Calculated properties

According to SevenNet-0 (machine-learned potential), Al8Mn4Sc (#139) has a volume of 15 Å³/atom. In the lab, it shows a volume of 14.99 Å³/atom (diffraction).